Computed values

Pb₄SSeTe₂ (No. 10) / r2SCAN meta-GGA / volume 31 Å³ per atom
strontium manganese tungsten oxide Sr₂MnWO₆ (No. 14) / DFT (PBEsol) (remark: not the ground state) / net moment 0.5 μB per atom
In₅GaP₂As₄ (No. 99) / DFT (PBEsol) / energy of formation 0.0 eV per atom
SrPd2CdAl (I-4m2), on the lattice of SrPd2GaAl / DFT (PBEsol) / elastic constant C33 154.1 GPa / elastic constant C44 27.19 GPa / Poisson's ratio (Hill average) 0.405 / longitudinal speed of sound in a polycrystal 4.251 km/s / transverse speed of sound in a polycrystal 1.697 km/s / elastic Debye temperature 211.8 K
GaAlNBi (No. 156) / PBEsol+D3 / density of states within about 0.2 eV of the Fermi level 0.280 states/eV per atom
InAs₄Al₂N₇ (No. 160), in the unit cell of InGa₄Al₂N₇ / r2SCAN meta-GGA / density of states within about 0.4 eV of the Fermi level 0.257 states/eV per atom
SnGe₃STeSe₂ (No. 38) / PET-MAD-S 1.6 (machine-learned potential) / volume 25 Å³ per atom
PdIn₂ intermetallic (No. 140) / revTPSS (remark: doubtful: it includes the strain energy of another functional's geometry) / energy of formation -0.4 eV per atom
thallium lithium bismuth chloride TlLi₂BiCl₆ (No. 148) / GLLB-SC / mean electron mass 0.97 electron masses
CCl2F3I (Cmce), +1.2% uniaxial strain along [001] / r2SCAN+D3(BJ) (remark: doubtful) / mean electron mass 3.18 electron masses
manganese cobalt boride Mn₂Co₂₁B₆ (No. 225), external pressure of 3 GPa / PET-OMat-S (machine-learned potential) / volume 10 Å³ per atom
barium tin phosphide Ba₂SnP₂ (No. 71) / HSE06 hybrid DFT (remark: doubtful: it includes the strain energy of another functional's geometry) / energy of formation -0.8 eV per atom
CdTl₄P₄Se (No. 160), under uniaxial strain of +2.4% in the [1-100] direction / HSE06 hybrid DFT / computed band gap 0.0 eV
scandium iron phosphide Sc₄Fe₇P₂ (No. 55) / DFT (PBE) / volume 14 Å³ per atom
CuCoSb₂O₇ (No. 5), external pressure of 8 GPa / HSE06 hybrid DFT / net moment 0.4 μB per atom
nickel silver tin antimonide Ni₃AgSn₂Sb (No. 8), +3% biaxial strain parallel to (100), zero out-of-plane strain / r2SCAN meta-GGA / computed band gap 0.0 eV
RuRhCo6 (Pmm2), -1% biaxial strain in the (001) plane / DFT (PBEsol) / volume 11 Å³ per atom
CoPd₃ intermetallic (No. 166), external pressure of 15 GPa / DFT-LDA / density of states within about 0.2 eV of the Fermi level 1.069 states/eV per atom / mean Fermi velocity 3.657 10⁵ m/s / spin polarisation near the Fermi level -36.00 % / largest spin moment on one atom 1.928 μB / orbital moment of the most magnetic element 0.106 μB [measured: CoPd3 (alloy, Fm-3m) at ambient pressure: ordered moment = 2 μB (for Co, neutron diffuse scattering)]
CdSnCl6 (R-3) / DFT (PBEsol) (remark: doubtful) / hole mass (harmonic mean over directions) 1.983 m_e
CaLaFe₄Pb₄ intermetallic (No. 123) / SevenNet-0 (machine-learned potential) / energy of formation 0.2 eV per atom
C10H7Sb3 (P-1) / r2SCAN+rVV10 / volume 15 Å³ per atom
VAg3 (P63/mmc) / SevenNet-0 (machine-learned potential) / shear modulus (Hill average) 29.85 GPa / Young's modulus (Hill average) 81.80 GPa / Poisson's ratio (Hill average) 0.370 / longitudinal speed of sound in a polycrystal 4.000 km/s / transverse speed of sound in a polycrystal 1.815 km/s / elastic Debye temperature 236.2 K
LaYAl₂ intermetallic (No. 123) / DFT (PBEsol) / lattice constant a 3.653 Å / lattice constant c 7.349 Å / density 4.770 g/cm³ / mean distance to the nearest neighbour 3.125 Å / shortest distance from Al to another atom 3.077 Å
Si₂Ge₃ (No. 160) / PET-OMat-S (machine-learned potential) / volume 22 Å³ per atom